First-principles data

compound  symmetry  system  functional  remark  result  measured
TaZrN2  P3m1  at 3 GPa  GGA-PBE  -  near-Fermi-level density of states (DOS, window half-width ≈ 0.2 eV) 0.715 states/eV per atom; avg. Fermi velocity vF 2.899 10⁵ m/s  -
CdTiN2  R-3m  +1.6% biaxial strain in the (0001) plane, other dimensions held  GGA-PBEsol  -  E(ε) − E(0) 8.601 meV per atom; mean in-plane stress σ∥ (positive = tensile) 7.633 GPa  -
B1 CaS  -  at 1.5 GPa  HSE06@PBE  -  computed smallest valence-to-conduction band gap at the same k-point 4.438 eV  CaS (Fm-3m) at ambient pressure: smallest direct gap = 5.3 eV
cubic BaCl2  -  +1.5% uniaxial strain along [001], other dimensions held  GGA-PBEsol  -  mean nearest-neighbour (NN) spacing 3.151 angstrom; shortest Cl nearest-neighbour distance 3.151 angstrom; longest Cl–X distance (X = first-shell neighbor) 3.151 angstrom  -
NaH  Fm-3m  -1% biaxial strain in the (001) plane  GGA-PBE  -  lowest Γ-point phonon frequency excluding acoustic modes (imaginary reported as negative) 464.2 1/cm; orientationally averaged electronic relative permittivity εr,∞ 3.133  -
ZnAl2O4 spinel  Fd-3m  -1.6% uniaxial strain along [001]  MACE-MPA-0 (machine-learned potential)  -  mean atomic volume 9.7 Å3/atom  unstrained ZnAl2O4 (Fd-3m): volume = 9.44 Å³/atom (diffraction)
InAlO3  R3c  +1% uniaxial strain along [1-100]  GGA-PBEsol  -  E(ε) − E(0) 0.875 meV per atom; longitudinal stress in uniaxial tension (+) or compression (−) 2.860 GPa  -
CoPdF4  Cmmm  -  SevenNet-l3i5 (machine-learned potential)  -  lowest Γ-point phonon frequency excluding acoustic modes (imaginary reported as negative) 58.31 1/cm  -
Pb2TiSnO6  P4mm  +1.2% biaxial strain in the (110) plane  GGA-PBEsol  -  a 4.000 angstrom; unit-cell parameter c 8.272 angstrom; crystal density 8.497 g/cc; mean nearest-neighbour (NN) spacing 2.080 angstrom; shortest Pb nearest-neighbour distance 2.533 angstrom; longest Pb–X distance (X = first-shell neighbor) 3.080 angstrom  -
In2GaAlO6  P-6m2  +3% uniaxial strain along [0001]  HSE06@PBE  -  computed VBM–CBM gap 3.09 eV  -
GeS  -  2D sheet, -1.5% uniaxial strain along a shortest lattice vector  GGA-PBE  doubtful  cell length b 4.615 angstrom  -
SiGe  P3m1  +2% biaxial strain in the (10-10) plane, other dimensions held  GGA-PBEsol  -  lowest Γ-point phonon frequency excluding acoustic modes (imaginary reported as negative) 64.44 1/cm  -